Simulation summary

Task: estimate the hybrid DFT (HSE06) result for the (110) surface of Ba2DyNbO6 (Fm-3m) (ending in 2 O over Ba2DyNbO2, from the bulk band edges) (remark: 4f levels left out).
Answer: IP 6.6 eV

Q: What does r2SCAN+rVV10 give for a (10-12) slab of Ba1 Li1 Sb1 (P63/mmc, no. 194) (top layer LiSb, then 2 Ba, from the bulk band edges)?
A: The IP is 3.5 eV.

Q: What does DFT (r2SCAN) give for a (110) slab of TiO2(B) (top layer O, then O and Ti, from the bulk band edges)?
A: The IP is 7.8 eV.
Experiment gives TiO2 (P42/mnm) an ionisation energy of 7.67 eV (single crystal, (110) face, UPS work function plus XPS valence-band edge).

Q: What does hybrid DFT (HSE06) give for a (110) slab of Hg3 S4 Zn1 (P-43m, no. 215) (top layer half a layer of Hg, then S, from the bulk band edges)?
A: The IP is 7.1 eV.

Task: estimate the r2SCAN+U result for a (11-1) slab of Cs2 F6 Mn1 Na1 (C2/m, no. 12) (top layer Cs, then F, from the bulk band edges).
Answer: IP 4.7 eV

Q: What does DFT (r2SCAN) give for a (10-1) slab of B1 Ga1 H3 Na1 O10 P2 (C2/c, no. 15) (top layer half a layer of O, then P, HO, O, half a layer of O and O, from the bulk band edges)?
A: The IP is 10.4 eV.

Q: What does r2SCAN+rVV10 give for the (001) surface of C10H8N6Se2Zn (Cmce) (ending in Se over 2 H, C2N2 (out of C2N3), C, C4H4, C2N3, 2 H and Zn, from the bulk band edges)?
A: The IP is 6.4 eV.

Q: What does DFT (r2SCAN) give for a (100) slab of C4 N4 Pt1 Rb2 (Imma, no. 74) (top layer half a layer of Rb, then N, from the bulk band edges)?
A: The IP is 5.0 eV.